Simulation summary

- PPt5Ti (P4/mmm): r²SCAN lattice parameter along the a axis 3.933 Å, c lattice constant 6.879 Å
- ordered W0.25Mo0.75C (Pmn21), neutral missing molybdenum atom (site 3 of 3), periodic cell with 32 atoms: r²SCAN average outward displacement of the defect's nearest neighbors 0.090 Å, greatest distance moved by any host atom 0.104 Å
- NaAlH4 (I41/a), (101) surface, 13.5 Å film: GGA-PBEsol surface energy γ 0.25 J/m^2
- Mo3Ta4(001) (C2/m), 14.1 Å thin film: MACE-MPA-0 (machine-learned potential) surface energy γ 3.11 J/m^2
- Nb4O5 (P42/nmc): HSE density of states within about 0.4 eV of the Fermi energy 0.166 states/eV per atom
- zinc-blende GaP, substitutional platinum on the gallium site, site fraction 1/27: r²SCAN lattice parameter along the a axis 5.448 Å, mean distance between the dopant and its 4 nearest neighbours 2.323 Å, ΔV_atom/V_atom -0.214 %
- Nb5Pd2 (I4/mmm), neutral H interstitial, 35-atom cell, Nb-rich: PET-MAD-S 1.6 (machine-learned potential) energy of formation -0.49 eV
- Cu2GeSeTe3Zn (Cm): AM05 (remark: doubtful: it includes the strain energy of another functional's geometry) enthalpy of formation -0.08 eV atom⁻¹
- ordered In0.8Al0.2Sb (I-4), neutral missing aluminum atom, 40-atom supercell, referenced to the pure elements: r²SCAN (remark: doubtful) energy of formation 2.66 eV
- MgTa2O6 (P42/mnm), Ge substituting for Ta, 1 in 8: TASK computed widest band gap in the vicinity of the Fermi level 4.159 eV, computed highest occupied to lowest unoccupied eigenvalue gap 0.000 eV [measured: MgTa2O6 (P42/mnm): optical gap 4.28 eV (at an unstated temperature, from the absorption edge in transmission, on a single crystal)]
- AgInPtSc, film, in (110) orientation,, film thickness ~12 Å: MS0 vacuum work function 4.14 eV
- AgMg5Zn2 (I4/mcm), substitutional cadmium on the zinc site, doped with 12.5% cadmium: r²SCAN mean distance between the dopant and its 9 nearest neighbours 2.851 Å, ΔV_atom/V_atom 1.324 %
- AgCo2S4 (I41/amd), substitutional boron on the sulfur site, site fraction 1/16: r²SCAN density of states within about 0.4 eV of the Fermi energy 0.365 states/eV per atom
- In3Ni7(100) (C2/m), 19.5 Å thin film: GGA-PBEsol computed bandgap energy 0.00 eV
- Na2Pd3O4 (Immm), neutral O vacancy, 36-atom cell: evGW@r2SCAN computed widest band gap in the vicinity of the Fermi level 1.557 eV, computed highest occupied to lowest unoccupied eigenvalue gap 1.557 eV
- AlCo6Fe3In2 (Immm): GGA-PBEsol mean atomic volume 12.2 Å^3/atom